As measured, MgI2 (P-3m1) has a = 4.14, c = 6.9 Å (CdI2 type). According to vdW-DF-cx, CdI2-type magnesium diiodide [P-3m1] has a length of lattice vector a of 4.149 Å and a unit cell dimension c of 6.859 Å. Experiment gives Cu4O3 (I41/amd) a = 5.84, c = 9.93 Å (paramelaconite, tetragonal). At the revPBE level, Cu4O3 [I41/amd] shows a length of lattice vector a of 5.989 Å and a unit cell dimension c of 9.912 Å. In experiments on ZnGeP2 (I-42d), a = 5.465 Å. At the LAK level, chalcopyrite zinc germanium diphosphide shows a length of lattice vector a of 5.525 Å and a unit cell dimension c of 10.861 Å. Experimentally, LiBr (Fm-3m) has a = 5.501 Å (300 K). According to DFT-r2SCAN, rocksalt lithium bromide [Fm-3m] has a length of lattice vector a of 5.481 Å. When LiB3O5 (Pna21) is measured, a = 8.511, b = 7.411, c = 5.173 Å (298 K, diffraction, on the paper's own axes). At the optB88-vdW level, LBO (LiB3O5) [Pna21] shows a length of lattice vector a of 8.385 Å, a length of lattice vector b of 7.372 Å and a unit cell dimension c of 5.221 Å. In experiments on LuAu2 (I4/mmm), a = 3.623, c = 8.875 Å (MoSi2 type). At the DFT-PBE level, LuAu2 [I4/mmm] shows a length of lattice vector a of 3.684 Å and a unit cell dimension c of 8.982 Å. In the lab, Ba5Nb4O15 (P-3m1) shows a = 5.79, c = 11.75 Å (Ba5Ta4O15 type). At the MS2 level, Ba5Nb4O15 [P-3m1] shows a length of lattice vector a of 5.796 Å and a unit cell dimension c of 11.796 Å. According to r²SCAN+rVV10, Ba9SrTi10O30 [P4] has a length of lattice vector a of 8.856 Å and a unit cell dimension c of 8.094 Å. When LiGaO2 (Pna21) is measured, a = 5.395, b = 6.367, c = 5.005 Å (diffraction, on the paper's own axes). At the r²SCAN0 level, beta-lithium metagallate shows a length of lattice vector a of 5.367 Å, a length of lattice vector b of 6.311 Å and a unit cell dimension c of 4.971 Å. In experiments on Ni3TeO6 (R3), a = 5.103, c = 13.755 Å (diffraction). At the HSE06+D3 level, trinickel tellurate (Ni3TeO6) [R3] (remark: D3 may have made this false) shows a length of lattice vector a of 5.076 Å and a unit cell dimension c of 13.680 Å. Measurements on Ba3MgSb2O9 (P63/mmc) find a = 5.844, c = 14.409 Å (diffraction). At the revPBE level, Ba3MgSb2O9 [P63/mmc] shows a length of lattice vector a of 5.966 Å and a unit cell dimension c of 14.766 Å. In experiments on CaFe4Sb12 (Im-3), a = 9.159 Å (polycrystal, powder X-ray diffraction). According to revPBE+D3, filled skutterudite CaFe4Sb12 has a length of lattice vector a of 9.024 Å.